First-principles data

HgCdSe₂ (P4/mmm) was studied in DFT (PBEsol), where its average volume per atom equals 23 Å3/atom.

ZnO (F4̄3m) was studied in PET-MAD-S 1.6 (machine-learned potential), where its average volume per atom equals 12 Å3/atom. Experiment gives ZnO (P63mc) a volume of 11.80 Å³/atom (diffraction).